When the (116) surface of ZnSnSb2 (I-42d) is calculated with r²SCAN, the surface energy is 0.56 J/m2. We ran r2SCAN+rVV10 on a neutral Ge vacancy in CuGeAsTe (R3m, No. 160) and found that its change of the net moment by a vacancy is 0.00 μB. When an interstitial K atom in thortveitite-type indium disilicate is calculated with r2SCAN, against HSE06's band edges, the defect's donor level, below the conduction-band bottom is 0.80 eV and the defect's deepest level, from the nearer band edge is 0.80 eV. When MoY2O5 (Pnma, No. 62) is calculated with HSE, the formation energy is -2.99 eV/atom. When Co2MoB4 (Immm, No. 71) (elements: metals) is calculated with r²SCAN, the energy of the cheapest swap of two unlike atoms is 2.55 eV. When Cd5In2Se8 (I-4m2) is calculated with r2SCAN+rVV10, the net magnetic moment is 0.00 μB/atom. We ran r2SCAN+rVV10 on alpha'-strontium orthosilicate (Pnma, No. 62) and found that its theoretical band gap is 5.36 eV. We ran r2SCAN+rVV10 on Au3K3Sb2(0001) surface (R-3m, No. 166) and found that its ionization energy is 3.14 eV. When Ga2Zn2O5 (R3m, No. 160) is calculated with HSE, the least vertical distance from the electrons' band to the next, near its edge, in HSE06, up to 5 eV is 1.96 eV. We ran r²SCAN on Zr7N8(120) surface (P-1, No. 2) and found that its work function is 2.34 eV. We ran HSE on rosiaite-type strontium metaantimonate and found that its theoretical band gap is 4.83 eV. In experiments on it, the band gap is 5.0 eV (powder, optical). When Cs2HfO3 (Cmc21) is calculated with r²SCAN, the hole self-trapping energy is 0.53 eV, the depth of the self-trapped hole's level is 1.27 eV and the depth of the level of a hole self-trapped on O is 1.27 eV. We ran HSE on titanyl sulfate (TiO(SO4)) (C2/c, No. 15) and found that its theoretical least direct gap is 4.31 eV. We ran r²SCAN on CoFeMn2(111) surface (F-43m, No. 216) and found that its surface energy is 1.96 J/m2. We ran r²SCAN on ReU2 (C2/m, No. 12) and found that its shear modulus is 68 GPa and its Young's modulus is 182 GPa. We ran r²SCAN on In2ZnGeN4 (I-42m, No. 121) and found that its shear modulus is 72 GPa and its Young's modulus is 187 GPa. We ran the study of adsorption in HSE06 (starting from r2SCAN+rVV10's structures) on the (221) surface of Cu2HgSnSe3S (Cm) (slab: large) (remark: on one of two sides that nearly tie) and found that its adsorption energy of H by HSE06 is -0.19 eV. We ran r²SCAN on RuTa4(11-20) surface (R-3m, No. 166) and found that its adsorption energy of whole H2O in r2SCAN is -0.78 eV. We ran r²SCAN on IrFe3Si4 (R3, No. 146) and found that its volume is 11.7 Å³/atom. We ran r2SCAN+rVV10 on Y3SCl3(0001) surface (R-3, No. 148) and found that its surface energy is 0.11 J/m2. When GaZn2PN4 (I-4, No. 82) is calculated with HSE, the theoretical least direct gap is 4.41 eV. We ran r²SCAN on In2GeSe (I-42d, No. 122) and found that its net magnetic moment is 0.00 μB/atom. We ran r²SCAN on 2H-gallium arsenide(10-13) surface and found that its surface energy is 0.79 J/m2. In experiments on GaAs (F-43m), the surface energy is 0.73 J/m² (single crystal, (110) face, indentation bend fracture). When Ag8GaB7C32N32 (R3, No. 146) (spin-paired calculation) is calculated with r²SCAN, the density is 2.00 g/cm³ and the cohesive energy is 5.51 eV/atom.